Calculated properties

triclinic lanthanum gold sulfide La3AuS6 [P-1, triclinic], biaxial ε∥ = -2.4%, (001) plane by PET-OMat-S (machine-learned potential) => strain energy per atom 8.988 meV/atom, mean in-plane stress (negative in compression) -2.291 GPa
Ca3Nb2O8 [C2/m] by vdW-DF-C09 (remark: doubtful: it relaxed to a cell whose proportions differ from the given one's by over 8%) => me* 0.84 m₀
rhombohedral intermetallic BaPdCdGa [R3m, rhombohedral], uniaxially strained by -2% along [0001] by r²SCAN => lattice constant a 4.576 Å, c lattice constant 17.37 Å, mass density 6.735 g cm⁻³, ⟨dNN⟩ 2.869 Å, shortest Cd–neighbor distance in the first coordination shell 2.816 Å, maximum first-shell bond length around cadmium 2.835 Å
trigonal Ga6N5As [P31m, trigonal] by PET-OMat-S (machine-learned potential) => bulk modulus B 136 GPa
WAs2 [P6422] by r²SCAN (remark: without LO-TO splitting) => highest Γ-point phonon frequency 238 cm^-1
orthorhombic gallium scandium indium nitride GaScInN3 [Imm2, orthorhombic] by GGA-PBEsol (remark: without LO-TO splitting) => highest Γ-point phonon frequency 573 cm^-1
orthorhombic ordered MoSb0.5P0.5 [Pmn21, orthorhombic] by SG4 => electronic density of states near the Fermi level (within about 0.2 eV) 0.564 states/eV per atom
orthorhombic hafnium vanadium tantalum carbide HfV2TaC4 [Pmm2, orthorhombic] by HSE => enthalpy of formation -0.64 eV atom⁻¹
trigonal intermetallic Pt3Ag2Cu [P-3m1, trigonal] by EAM (force field) => volume 14.6 Å3/atom
LaCr2Si2C [P4/mmm], -0.5% uniaxial strain along [001] by r²SCAN => electronic density of states near the Fermi level (within about 0.2 eV) 0.560 states/eV per atom, strain energy per atom 0.284 meV/atom, uniaxial stress σ (positive in tension) -1.313 GPa
tetragonal intermetallic RhCo2Sn [P4/mmm, tetragonal] by optB88-vdW => volume 14.0 Å3/atom
monoclinic silver gold bromide AgAuBr4 [C2/c, monoclinic] by rVV10 => volume 28.1 Å3/atom
tetragonal lead titanium tin oxide Pb2TiSnO6 [P4mm, tetragonal] by GGA-PBEsol => volume 13.0 Å3/atom
cubic VFeSb by WC => calculated Eg^dir 0.970 eV
trigonal magnesium cadmium mercury telluride Mg3Cd2HgTe6 [P3m1, trigonal] by GGA-PBEsol => direction-averaged hole mass mh (harmonic mean) 0.210 m₀, G_VRH 12.26 GPa, E_VRH 33.27 GPa, single-crystal elastic constant C11 56.75 GPa, single-crystal elastic constant C12 33.06 GPa
LaInGa [P3m1] by PET-MAD-S 1.6 (machine-learned potential) (remark: without LO-TO splitting) => highest Γ-point phonon frequency 193 cm^-1
Be4IrIn [F-43m] by CAM-B3LYP => calculated Eg^dir 3.410 eV
A15 Nb3Si by TPSS => volume 16.7 Å3/atom; vs experiment: Nb3Si (Pm-3m): volume = 18.79 Å³/atom (diffraction)
tetragonal strontium gallium aluminum sulfide SrGaAlS4 [P4/nbm, tetragonal] by HSE => calculated Eg 4.39 eV
monoclinic Rh4As4SO3 [Cm, monoclinic] by r²SCAN => lowest optical phonon frequency at Γ (imaginary shown as negative) 124.5 cm^-1
Heusler TiRu2Al [Fm-3m] by r²SCAN => enthalpy of formation -0.84 eV atom⁻¹
Ti4O [Pm-3m] by HSE (remark: without LO-TO splitting) => highest Γ-point phonon frequency 571 cm^-1
orthorhombic indium niobium oxide In3NbO4 [Imm2, orthorhombic] by HSE => calculated Eg 1.93 eV
tetragonal intermetallic Cu2NiCo [P4/mmm, tetragonal] by MACE-MPA-0 (machine-learned potential) => lowest optical phonon frequency at Γ (imaginary shown as negative) 149.4 cm^-1
trigonal scandium indium gallium oxide Sc2InGaO6 [P-3m1, trigonal] by HSE => lattice constant a 3.370 Å, c lattice constant 12.42 Å, mass density 5.038 g cm⁻³, ⟨dNN⟩ 2.066 Å, shortest O–neighbor distance in the first coordination shell 1.946 Å, maximum first-shell bond length around oxygen 2.211 Å
Sr2Au [Pnnm] by MS-PBEl => calculated Eg 0.00 eV
tetragonal intermetallic CaZnAl6 [P4/mmm, tetragonal] by r²SCAN => volume 19.7 Å3/atom
Zn2SSe [P-4m2], at 3 GPa by MACE-MPA-0 (machine-learned potential) => volume 21.0 Å3/atom
hexagonal titanium zinc aluminum silicide Ti3ZnAl3Si2 [P-62m, hexagonal] by PET-OMat-S (machine-learned potential) => volume 15.3 Å3/atom
monoclinic La3Y3Bi3Te2Se [Cm, monoclinic] by GGA-PBEsol => bulk modulus B 62 GPa
orthorhombic intermetallic MgIn3 [Fmmm, orthorhombic] by r²SCAN => volume 24.3 Å3/atom
tetragonal intermetallic MoRh2Zn [P4/mmm, tetragonal] by optB86b-vdW => volume 14.0 Å3/atom